DFT results

According to DFT-r2SCAN, 15R-SiC (space group R3m) (-1.6% uniaxial strain along [11-20]) has a V/N of 10.2 Å³ per atom. Experimentally, unstrained SiC (P3m1) has a volume of 10.34 Å³/atom (diffraction).

According to DFT-HSE06, Ta2TiSi2C5 (space group P3m1) (-3% biaxial strain in the (11-20) plane) has an electronic density of states near the Fermi level (within about 0.2 eV) of 0.148 states/eV per atom, an elastic strain energy of 27.70 meV atom⁻¹ and an average in-plane normal stress (+ tensile, − compressive) of -11.83 GPa.

At the DFT (LDA) level, hexagonal Mo2Co3Ni (space group P-6m2, no. 187) shows an electronic density of states near the Fermi level (within about 0.2 eV) of 1.314 states/eV per atom, a spin polarization P close to the Fermi level of -24.05 % and a maximum spin magnetic moment on a single atom of 0.912 μB.

According to DFT-HSE06, trigonal Ga5AlN6 (space group P31m, no. 157) (remark: doubtful: it includes the strain energy of another functional's geometry) has a formation enthalpy of -0.72 eV per atom.

At the PET-OMAD-S (machine-learned potential) level, NaGeH3 (space group R3m) shows a formation enthalpy of -0.02 eV per atom.

According to HSE12s, tetragonal SrSnC (space group P4/nmm, no. 129) (remark: without LO-TO splitting) has a maximum zone-center phonon frequency (no LO-TO splitting) of 724 cm⁻¹.

At the DFT-r2SCAN level, tetragonal AgMg2InO4 (space group I-42m, no. 121) (remark: doubtful) shows a m_h* (harmonic average over directions) of 2.232 m₀.

According to DFT-PBEsol, monoclinic RbHBrI (space group Pm, no. 6) (remark: doubtful) has a m_h* (harmonic average over directions) of 0.678 m₀.

At the HSEsol+SOC level, rhombohedral VW4 (space group R-3m, no. 166) shows an electronic density of states near the Fermi level (within about 0.2 eV) of 0.273 states/eV per atom.

According to DFT-r2SCAN, rhombohedral AgAl4 (space group R-3m, no. 166) (ε_[11-20] = -2%, uniaxial) has a V/N of 16.1 Å³ per atom.

According to revM06, monoclinic In3GaTeS3 (space group Pm, no. 6) (under biaxial strain of +1.5% in the (001) plane, other dimensions fixed) has a computed smallest valence-to-conduction band gap at the same k-point of 3.415 eV.

At the DFT-HSE06 level, trigonal Ni3Co4Ge2 (space group P-3m1, no. 164) (remark: doubtful) shows a V/N of 11.8 Å³ per atom.

According to DFT-r2SCAN, delafossite AgInO2 (space group R-3m, no. 166) (ε_[1-100] = -2.4%, uniaxial) (remark: without LO-TO splitting) has a maximum zone-center phonon frequency (no LO-TO splitting) of 616 cm⁻¹. In the lab, unstrained AgInO2 (3-layer polytype, R-3m) shows a highest zone-centre phonon of 614 cm⁻¹ (powder, Raman).

According to MS2, orthorhombic K2CsI2Br (space group Immm, no. 71) (remark: doubtful: it includes the strain energy of another functional's geometry) has a formation enthalpy of -1.76 eV per atom.

At the MACE-MPA-0 (machine-learned potential) level, triclinic CdZnSi2SbP3 (space group P1, no. 1) shows a V/N of 22.7 Å³ per atom.

According to DFT-r2SCAN, trigonal Li3Lu2ScSe6 (space group P-31m, no. 162) has a density of 5.654 g/cm³, a mean nearest-neighbour (NN) spacing of 2.765 Å, a unit-cell parameter a of 6.757 Å, a lattice parameter c of 6.608 Å and a ⟨d_NN⟩ (Se site, 6-fold coordination) of 2.794 Å.